Computed values

compound	space group	case	theory	remark	result	experiment
ordered Sn0.4Ge0.6S0.4Te0.6	Cm	under uniaxial strain of +1% in the [100] direction	DFT-PBEsol	-	volume per atom 25 A^3/atom	-
Nb2RuCu	P4/mmm	-	DFT-PBEsol	-	lowest q = 0 optical phonon frequency ν_opt (minus sign if imaginary) 136.2 1/cm	-
WTe2O8	P-3m1	-	DFT-HSE06	doubtful: it includes the strain energy of another functional's geometry	enthalpy of formation -0.9 eV per atom	-
Ba2AuAs	R-3m	-	DFT (LDA)	-	enthalpy of formation -0.8 eV per atom	-
BaCu2TiS3Se	P1	-	AM05	doubtful: it includes the strain energy of another functional's geometry	enthalpy of formation -1.0 eV per atom	-
Nb4VRu	P4/mmm	-	SCAN	-	density of states within about 0.2 eV of the Fermi energy 0.876 states/eV per atom	-
Hf2SSe2Te	P3m1	+1.5% uniaxial strain along [11-20]	rVV10	-	volume per atom 27 A^3/atom	-
Ta2NbCN2	Pm	+3% [100]/[010] shear strain	DFT-HSE06	-	density of states within about 0.2 eV of the Fermi energy 0.167 states/eV per atom; E_strain 5.385 meV per atom; stress in shear 4.925 GPa	-
Ti3WZn2	P4/mmm	-	DFT-PBEsol	-	ρλ figure of merit for basal-plane transport 9.798 10⁻¹⁶ Ω m²; ρλ along the c-axis 26.24 10⁻¹⁶ Ω m²; νH 0.312; longitudinal wave speed cL in a polycrystal 5.173 km s⁻¹; transverse sound velocity vt of the polycrystalline aggregate 2.702 km s⁻¹; elastic Debye temperature θD 362.8 K	-
SbNO	P32	-	DFT-r2SCAN	-	volume per atom 17 A^3/atom	-
HfWTi2C4	Pmmm	-	DFT-PBEsol	-	enthalpy of formation -0.7 eV per atom	-
Sc3Te2Se	P-3m1	under uniaxial strain of -4.5% in the [0001] direction	rev-vdW-DF2	-	volume per atom 23 A^3/atom	-
Ca2AuO2Br	R-3m	under biaxial strain of -3% in the (0001) plane	DFT-r2SCAN	-	low-frequency dielectric constant 8	-
NbPt2	Immm	under biaxial strain of -1.6% in the (001) plane	DFT-r2SCAN	without LO-TO splitting	top zone-centre optical mode 208 1/cm	-
GeSc2Te4	R-3m	-	rVV10	without LO-TO splitting	top zone-centre optical mode 232 1/cm	-
BaHfSb2	R-3m	-	SevenNet-0 (machine-learned potential)	-	Voigt–Reuss–Hill shear modulus 15.58 GPa; Hill-averaged Young's modulus 42.35 GPa; single-crystal elastic constant C11 67.55 GPa; single-crystal elastic constant C12 33.59 GPa; single-crystal elastic constant C13 45.17 GPa; single-crystal elastic constant C33 72.66 GPa	-
gallium(II) sulfide	R-3m	-	HSE06+D3	-	theoretical minimum direct band gap 2.682 eV	GaS (3-layer polytype, R-3m): band gap = 2.55 eV (film, room-temperature photoluminescence)
Rh2CuAl	Fm-3m	-	DFT-r2SCAN	without LO-TO splitting	top zone-centre optical mode 306 1/cm	-
SrYNO	P4/mmm	-	SevenNet-0 (machine-learned potential)	-	Voigt–Reuss–Hill shear modulus 68.58 GPa; Hill-averaged Young's modulus 170.1 GPa; single-crystal elastic constant C11 230.8 GPa; single-crystal elastic constant C12 84.03 GPa; single-crystal elastic constant C13 55.62 GPa; single-crystal elastic constant C33 155.5 GPa	-
K3Ag3P2	R-3m	-	DFT-r2SCAN	-	average electronic part of the relative permittivity 6.819; long-wavelength refractive index n∞ averaged over polarisation directions 2.611	-
La4Mg3Ga	R-3m	under uniaxial strain of +1.5% in the [1-100] direction	DFT-r2SCAN	-	unit-cell edge length a 5.590 Å; unit cell dimension c 27.16 Å; theoretical density 4.785 g cm⁻³; mean distance to the closest neighbouring atom 3.310 Å; minimum distance from Mg to its nearest neighbors 3.305 Å; distance from Mg to its farthest first-shell neighbor 4.065 Å	-
AgAl2Te3I	Cm	-	DFT-r2SCAN	doubtful	CBM effective mass 0.40 m₀	-
lanthanum trialuminide	Pmmn	-	DFT-r2SCAN	-	volume per atom 22 A^3/atom	-
InHgBi2Sb2	Pm	-	DFT-PBEsol	-	lowest q = 0 optical phonon frequency ν_opt (minus sign if imaginary) 23.87 1/cm	-